{"compound": "tin magnesium fluoride SnMg2F6", "space_group": "#189", "system": "+1% uniaxial strain along [0001], other dimensions held", "method": "GGA-PBEsol", "remark": "without LO-TO splitting", "highest zone-center phonon frequency [cm-1]": 450}
{"compound": "W-Nb-Al compound W2NbAl5", "space_group": "#139", "method": "GGA-PBEsol", "remark": "without LO-TO splitting", "highest zone-center phonon frequency [cm-1]": 356}
{"compound": "Ga3AlN2P2", "space_group": "#6", "method": "PET-OMat-S (machine-learned potential)", "remark": "without LO-TO splitting", "highest zone-center phonon frequency [cm-1]": 646}
{"compound": "MnPt4Ni3", "space_group": "I4/mmm", "method": "PET-OMat-S (machine-learned potential)", "remark": "without LO-TO splitting", "highest zone-center phonon frequency [cm-1]": 248}
{"compound": "C7H8Se", "space_group": "#4", "system": "at 0.5 GPa", "method": "r²SCAN+D3(BJ)", "remark": "without LO-TO splitting", "highest zone-center phonon frequency [cm-1]": 3205}
{"compound": "Cu-Ru-Ni-Al compound Cu4Ru2NiAl9", "space_group": "#99", "method": "GGA-PBEsol", "remark": "without LO-TO splitting", "highest zone-center phonon frequency [cm-1]": 379}
{"compound": "cadmium mercury zinc selenide Cd4HgZnSe6", "space_group": "#156", "method": "GGA-PBEsol", "remark": "without LO-TO splitting", "highest zone-center phonon frequency [cm-1]": 221}
{"compound": "titanium cobalt silicide Ti5CoSi2", "space_group": "#115", "method": "PET-OMat-S (machine-learned potential)", "remark": "without LO-TO splitting", "highest zone-center phonon frequency [cm-1]": 332}
{"compound": "La4PSe3", "space_group": "#139", "method": "PET-MAD-S 1.6 (machine-learned potential)", "remark": "without LO-TO splitting", "highest zone-center phonon frequency [cm-1]": 253}
{"compound": "barium copper aluminum hydride BaCuAlH6", "space_group": "#216", "method": "PET-MAD-S 1.6 (machine-learned potential)", "remark": "without LO-TO splitting", "highest zone-center phonon frequency [cm-1]": 1248}
{"compound": "carbon dioxide (CO2)", "space_group": "#64", "method": "optB86b-vdW", "remark": "without LO-TO splitting", "highest zone-center phonon frequency [cm-1]": 2348, "observed": "CO2 (alpha-CO2 (cubic), Pa-3): highest zone-centre phonon = 2344 cm⁻¹ (film, 65 K, infrared transmission spectroscopy)"}
{"compound": "sodium hexafluorotantalate (NaTaF6)", "space_group": "#166", "method": "PET-MAD-S 1.6 (machine-learned potential)", "remark": "without LO-TO splitting", "highest zone-center phonon frequency [cm-1]": 704}
{"compound": "Cr-Ir-Rh-Pd compound CrIr4Rh2Pd", "space_group": "#115", "method": "PET-OMat-S (machine-learned potential)", "remark": "without LO-TO splitting", "highest zone-center phonon frequency [cm-1]": 230}
{"compound": "copper strontium selenide Cu2SrSe2", "space_group": "#164", "method": "MACE-MPA-0+D3(BJ) (machine-learned potential)", "remark": "without LO-TO splitting", "highest zone-center phonon frequency [cm-1]": 183}
{"compound": "Mn-Ag-In compound Mn3Ag4In", "space_group": "#139", "method": "MACE-MPA-0 (machine-learned potential)", "remark": "not the ground state; without LO-TO splitting", "highest zone-center phonon frequency [cm-1]": 190}
{"compound": "Co-Ag-Cu compound Co2Ag2Cu3", "space_group": "#107", "method": "EAM (force field)", "remark": "without LO-TO splitting", "highest zone-center phonon frequency [cm-1]": 257}
{"compound": "Cu2AuAl", "space_group": "P4/mmm", "method": "GGA-PBEsol", "remark": "without LO-TO splitting", "highest zone-center phonon frequency [cm-1]": 285}
{"compound": "barium platinum oxide Ba6Pt5O15", "space_group": "#155", "method": "GGA-PBEsol", "remark": "without LO-TO splitting", "highest zone-center phonon frequency [cm-1]": 625}
{"compound": "Ca2ZnO3", "space_group": "P-3m1", "method": "SevenNet-0+D3(BJ) (machine-learned potential)", "remark": "without LO-TO splitting", "highest zone-center phonon frequency [cm-1]": 508}
{"compound": "MgHgSeTe", "space_group": "Pmm2", "system": "on the lattice of CdHgSeTe", "method": "GGA-PBEsol", "remark": "without LO-TO splitting", "highest zone-center phonon frequency [cm-1]": 256}
{"compound": "Ta-Zn-Al compound TaZnAl2", "space_group": "#139", "method": "SevenNet-l3i5 (machine-learned potential)", "remark": "without LO-TO splitting", "highest zone-center phonon frequency [cm-1]": 337}
{"compound": "VRuCoGa", "space_group": "P4mm", "method": "PET-OMat-S (machine-learned potential)", "remark": "without LO-TO splitting", "highest zone-center phonon frequency [cm-1]": 294}
{"compound": "Ni3In2Sn3", "space_group": "R-3m", "method": "LDA", "remark": "without LO-TO splitting", "highest zone-center phonon frequency [cm-1]": 276}
{"compound": "barium copper phosphide BaCu2P2", "space_group": "#129", "method": "PET-OMat-S (machine-learned potential)", "remark": "without LO-TO splitting", "highest zone-center phonon frequency [cm-1]": 269}
{"compound": "Sr4Sb2O", "space_group": "#107", "method": "vdW-DF2", "remark": "without LO-TO splitting", "highest zone-center phonon frequency [cm-1]": 285}
{"compound": "strontium barium lead telluride SrBa2PbTe4", "space_group": "#10", "method": "SevenNet-l3i5 (machine-learned potential)", "remark": "without LO-TO splitting", "highest zone-center phonon frequency [cm-1]": 115}
{"compound": "lithium copper chloride Li3CuCl4", "space_group": "#160", "method": "GGA-PBEsol", "remark": "without LO-TO splitting", "highest zone-center phonon frequency [cm-1]": 416}
{"compound": "NaRb2Ag3BiSb", "space_group": "#160", "method": "PET-OMat-S (machine-learned potential)", "remark": "without LO-TO splitting", "highest zone-center phonon frequency [cm-1]": 178}
{"compound": "strontium zinc bismuth antimonide SrZnBiSb", "space_group": "#139", "method": "PET-OMat-S (machine-learned potential)", "remark": "without LO-TO splitting", "highest zone-center phonon frequency [cm-1]": 160}
{"compound": "TiHfMn4", "space_group": "P-3m1", "method": "SevenNet-0 (machine-learned potential)", "remark": "without LO-TO splitting", "highest zone-center phonon frequency [cm-1]": 265}
{"compound": "sodium lithium lanthanum phosphide NaLi2LaP2", "space_group": "#164", "method": "PET-OMAD-S (machine-learned potential)", "remark": "without LO-TO splitting", "highest zone-center phonon frequency [cm-1]": 382}
{"compound": "Ru-Cu compound Ru3Cu2", "space_group": "#166", "method": "GGA-PBEsol", "remark": "without LO-TO splitting", "highest zone-center phonon frequency [cm-1]": 271}